Computed values

monoclinic NbTa₂TiC₄ (C2/m) by GGA-PBEsol => mean density of states in a window of roughly ±0.2 eV centred on E_F 0.322 states/eV per atom
CdMnTe2 (P-3m1), -3% uniaxial strain along [0001], other dimensions held by LDA => mean density of states in a window of roughly ±0.2 eV centred on E_F 0.779 states/eV per atom, ⟨v_F⟩ 3.547 10⁵ m/s, spin polarization near the Fermi level -12.25 %, maximum local spin moment 3.613 μ_B, uniaxial stress (+ tensile, − compressive) -1.790 GPa
HfTe2 (P-3m1), +1.2% uniaxial strain along [0001] by r²SCAN => mean density of states in a window of roughly ±0.2 eV centred on E_F 0.228 states/eV per atom, ⟨v_F⟩ 4.762 10⁵ m/s
hexagonal Al₂Ta (P6₂22), pressure: 16 GPa by LDA (VWN) => mean density of states in a window of roughly ±0.2 eV centred on E_F 0.680 states/eV per atom
orthorhombic HfTi₂CrN₄ (Pmmm), -2% isotropic strain within the (001) plane by GGA-PBE => mean density of states in a window of roughly ±0.2 eV centred on E_F 0.374 states/eV per atom, spin polarization near the Fermi level -4.56 %, maximum local spin moment 1.878 μ_B
LiIrIn2 (Fm-3m) by LDA => mean density of states in a window of roughly ±0.2 eV centred on E_F 0.354 states/eV per atom, ⟨v_F⟩ 9.126 10⁵ m/s, Voigt–Reuss–Hill shear modulus 44.10 GPa, aggregate Young's modulus Y (VRH) 118.6 GPa, c11 151.7 GPa, c12 115.7 GPa
tetragonal WMoSe₆ (P4mm) by r²SCAN (remark: doubtful) => mean density of states in a window of roughly ±0.2 eV centred on E_F 0.293 states/eV per atom
tetragonal IrRu (P4/mmm) by GGA-PBE => mean density of states in a window of roughly ±0.2 eV centred on E_F 0.948 states/eV per atom, ⟨v_F⟩ 6.691 10⁵ m/s
orthorhombic phosphorus (Cmce), +0.5% isotropic strain within the (010) plane by PBE+D3(BJ) => mean density of states in a window of roughly ±0.2 eV centred on E_F 0.041 states/eV per atom, energy relative to the unstrained structure 0.393 meV/atom, mean in-plane stress σ_∥ (positive = tensile) 0.818 GPa
tetragonal YB₂C₂ (P4/mbm) by GGA-PBE => mean density of states in a window of roughly ±0.2 eV centred on E_F 0.184 states/eV per atom
CrSbS3 (P3m1) by LDA => mean density of states in a window of roughly ±0.2 eV centred on E_F 0.465 states/eV per atom, spin polarization near the Fermi level 77.39 %, maximum local spin moment 2.632 μ_B; vs observed: CrSbS3 (Pnma): ordered moment 2.37 μB (for Cr, neutron powder diffraction)
rhombohedral AlAuCl₄ (R3̄m) by LDA => mean density of states in a window of roughly ±0.2 eV centred on E_F 0.647 states/eV per atom
tetragonal Al₂CuNi (P4/mmm) by GGA-PBE => mean density of states in a window of roughly ±0.2 eV centred on E_F 0.235 states/eV per atom, ⟨v_F⟩ 8.853 10⁵ m/s
TiBiFe2O6 (R3) by WC => mean density of states in a window of roughly ±0.2 eV centred on E_F 0.765 states/eV per atom, spin polarization near the Fermi level 19.58 %, maximum local spin moment 3.336 μ_B
cubic Ga₂LiAu (Fm3̄m) by LDA+SOC => mean density of states in a window of roughly ±0.2 eV centred on E_F 0.285 states/eV per atom, ⟨v_F⟩ 10.00 10⁵ m/s
hcp thallium metal, +1% isotropic strain within the (0001) plane by PW91 => mean density of states in a window of roughly ±0.2 eV centred on E_F 0.445 states/eV per atom, ⟨v_F⟩ 10.50 10⁵ m/s, mean in-plane stress σ_∥ (positive = tensile) 0.469 GPa
Sr2BiNbO6 (P4/mmm) by PW91 => mean density of states in a window of roughly ±0.2 eV centred on E_F 0.121 states/eV per atom
TaNi3GeSi3 (Pm) by revTPSS => mean density of states in a window of roughly ±0.2 eV centred on E_F 0.401 states/eV per atom
Hf2Ti3N5 (C2/m) by LDA => mean density of states in a window of roughly ±0.2 eV centred on E_F 0.411 states/eV per atom
trigonal Al₂Cu₂Ag₂Au₃ (P3m1), pressure: 6 GPa by LDA => mean density of states in a window of roughly ±0.2 eV centred on E_F 0.272 states/eV per atom
orthorhombic WTaHf (Imma) by GGA-PBE => mean density of states in a window of roughly ±0.2 eV centred on E_F 1.093 states/eV per atom
tetragonal SnLiO₃ (P4mm) by LDA => mean density of states in a window of roughly ±0.2 eV centred on E_F 0.692 states/eV per atom
hexagonal tungsten carbide (P6̄m2), +1% isotropic strain within the (0001) plane by GGA-PBEsol => mean density of states in a window of roughly ±0.2 eV centred on E_F 0.154 states/eV per atom, ⟨v_F⟩ 5.254 10⁵ m/s, energy relative to the unstrained structure 5.315 meV/atom, mean in-plane stress σ_∥ (positive = tensile) 8.741 GPa
Si2GeC (P-4m2), +0.8% uniaxial strain along [110] by GFN1-xTB (tight binding) => mean density of states in a window of roughly ±0.2 eV centred on E_F 0.102 states/eV per atom, energy relative to the unstrained structure 0.378 meV/atom, uniaxial stress (+ tensile, − compressive) 1.009 GPa
hexagonal GaAg₂ (P6̄2m) by WC => mean density of states in a window of roughly ±0.2 eV centred on E_F 0.282 states/eV per atom
trigonal VWS₃Se (P3m1), +3% strain along the [112̄0] axis, no transverse cell relaxation by LDA => mean density of states in a window of roughly ±0.2 eV centred on E_F 0.346 states/eV per atom, spin polarization near the Fermi level -28.20 %, maximum local spin moment 0.722 μ_B
orthorhombic PtCoRuSi₆ (Imm2), +0.5% isotropic strain within the (100) plane by GGA-PBE => mean density of states in a window of roughly ±0.2 eV centred on E_F 0.381 states/eV per atom, energy relative to the unstrained structure 0.423 meV/atom, mean in-plane stress σ_∥ (positive = tensile) 0.909 GPa
TaNbMoSi6 (P2), +2% uniaxial strain along [001] by GGA-PBEsol => mean density of states in a window of roughly ±0.2 eV centred on E_F 0.295 states/eV per atom, energy relative to the unstrained structure 5.499 meV/atom, uniaxial stress (+ tensile, − compressive) 6.420 GPa
monoclinic Ru₄YLaSb₄ (C2/m), +1.5% uniaxial deformation along [001] by RPBE => mean density of states in a window of roughly ±0.2 eV centred on E_F 0.473 states/eV per atom
orthorhombic NiTiSi₄ (F222), pressure: 20 GPa by TPSS => mean density of states in a window of roughly ±0.2 eV centred on E_F 0.527 states/eV per atom
orthorhombic Cu₂NiCo (Cmmm) by LDA (VWN) => mean density of states in a window of roughly ±0.2 eV centred on E_F 1.282 states/eV per atom, ⟨v_F⟩ 2.329 10⁵ m/s, spin polarization near the Fermi level -66.47 %, maximum local spin moment 1.616 μ_B
Si7C (P-43m) by GGA-PBEsol => mean density of states in a window of roughly ±0.2 eV centred on E_F 0.062 states/eV per atom